Computed values

| Formula | Symmetry | Case | Theory | Remark | Result | experiment |
|---|---|---|---|---|---|---|
| monoclinic ZrCl$_{4}$ | P2/c | - | PET-OMat (a learned potential that was trained on PBE), at its own relaxed structure and not DFT's | - | volume 34.5 Å³ per atom | volume 27.82 Å³/atom (diffraction) |
| α-Al$_{2}$O$_{3}$ | R-3c | - | PBE+D3 | of the electrons alone, at long wavelengths | refractive index 1.80; birefringence 0.00965 | refractive index 1.76 (sapphire, birefringent), size of the birefringence 0.008 (corundum, ruby and sapphire varieties) |
| monazite-type SmPO$_{4}$ | - | - | BLYP | - | formation energy -3.01 eV per atom | formation enthalpy -1966 kJ/mol (monazite, powder, 298.15 K, high temperature drop solution calorimetry) |
| tetragonal Gd$_{2}$CuO$_{4}$ | I4/mmm | - | RPBE | in its own antiferromagnetic order | magnetic moment 0.00 μB per atom | - |
| cubic BN | - | - | optB88-vdW | - | elastic constant C33 782 GPa; elastic constant C44 442 GPa; elastic constant C66 442 GPa | C44 480 GPa |
| marcasite-type FeSe$_{2}$ | - | - | BLYP | - | magnetic moment 0.00 μB per atom | - |
| MnTiO$_{3}$-I | - | - | PBE+U | - | highest phonon at Γ with LO-TO splitting 718 cm⁻¹ | - |
| chalcopyrite TlCuSe$_{2}$ | - | - | PBEsol | - | formation energy -0.20 eV per atom | formation enthalpy -97.91 kJ/mol (298 K, EMF) |
| huntite-type GdFe$_{3}$(BO$_{3}$)$_{4}$ | - | - | r2SCAN | - | bulk modulus 180 GPa | - |
| tetragonal LaPd$_{2}$As$_{2}$ | I4/mmm | - | r2SCAN+rVV10 | - | formation energy -1.00 eV per atom | - |
| tausonite (SrTiO$_{3}$) | - | - | r2SCAN+D4 | the highest polar mode's | TO phonon at Γ 541 cm⁻¹ | - |
| titanite-type CaSi$_{2}$O$_{5}$ | - | - | PBEsol, Reuss's bound, as under hydrostatic pressure | - | bulk modulus 163 GPa | bulk modulus 178.2 GPa (single crystal, single-crystal X-ray diffraction to 5.9 GPa) |
| rock-salt SmS | - | explicit 4f valence electrons | revPBE | - | elastic constant C44 28.6 GPa; elastic constant C66 28.6 GPa | C44 26.9 GPa (cubic) |
| rhombohedral AgBiP$_{2}$Se$_{6}$ | R-3 | - | PBE | - | lattice constant c 45.271 Å | a = 6.652, c = 39.615 Å (single crystal, 298 K, single-crystal X-ray diffraction) |
| hexagonal La$_{2}$O$_{2}$S | - | - | r2SCAN | - | formation energy -3.44 eV per atom | formation enthalpy -1724 kJ/mol (powder, average of compiled experimental values) |
| Tl2TeI6 | P21/c | - | PBEsol | - | lattice constant a 7.602 Å; lattice constant b 8.379 Å; lattice constant c 13.304 Å; cell angle β 124.12 degrees | a = 7.765, b = 8.174, c = 13.756 Å (X-ray powder diffraction, on the paper's own axes) |
| TlSe-type TlInTe$_{2}$ | - | - | r2SCAN0 | - | volume 33.9 Å³ per atom | volume 32.28 Å³/atom (diffraction) |
| Re2P | Pnma | - | r2SCANh | - | lattice constant a 5.505 Å; lattice constant b 2.941 Å; lattice constant c 10.014 Å | a = 5.54, b = 2.939, c = 10.04 Å (diffraction, on the paper's own axes) |
| monoclinic K$_{2}$Mo$_{3}$O$_{10}$ | C2/c | - | r2SCAN+D3 | - | volume 15.8 Å³ per atom | volume 16.02 Å³/atom (diffraction) |
| Heusler Rh2MnSn | Fm-3m | - | LAK | - | lattice constant a 6.365 Å | a = 6.252 Å (L21, 298 K) |
| NaClO3 | P213 | - | HSE06+D3 | - | volume 13.7 Å³ per atom | volume 14.12 Å³/atom (diffraction) |
| double perovskite Ba$_{2}$NiWO$_{6}$ | - | - | r2SCAN+U | - | longitudinal speed of sound 5.66 km/s; transverse speed of sound 3.16 km/s; Debye temperature 441 K | - |
| cadmoselite (CdSe) | - | - | r2SCAN | - | lattice constant a 4.343 Å; lattice constant c 7.075 Å | a = 4.309, c = 7.034 Å (hexagonal) |
| chalcopyrite ZnSiAs$_{2}$ | - | - | LDA | - | static dielectric constant 14.4 | - |
| rock-salt LaSb | - | - | PBEsol | - | volume 33.6 Å³ per atom | volume 34.17 Å³/atom (diffraction) |
| half-Heusler TiNiSn | - | - | OFR2 | - | volume 16.9 Å³ per atom | volume 17.47 Å³/atom (diffraction) |
| ilmenite-type MgTiO$_{3}$ | - | - | revPBE | - | bulk modulus 150 GPa | bulk modulus 161 GPa (single crystal, high-pressure single-crystal X-ray diffraction) |
| antifluorite Be$_{2}$B | - | - | RPBE | - | formation energy 0.04 eV per atom | formation enthalpy -16.7 kcal/mol (298 K) |
| monazite NdPO$_{4}$ | - | - | r2SCANh | - | volume 12.2 Å³ per atom | volume 12.14 Å³/atom (diffraction) |
| C14 Laves phase NbFe$_{2}$ | P6$_{3}$/mmc | - | r2SCAN | - | spin moment of Nb 0.28 μB; spin moment of Fe 2.60 μB | - |
| double perovskite Ca$_{2}$AlNbO$_{6}$ | - | - | r2SCAN+rVV10 | - | volume 11.0 Å³ per atom | - |
| Heusler Pd$_{2}$TiIn | - | - | r2SCAN+D3 | - | spin moment of Ti 0.00 μB | - |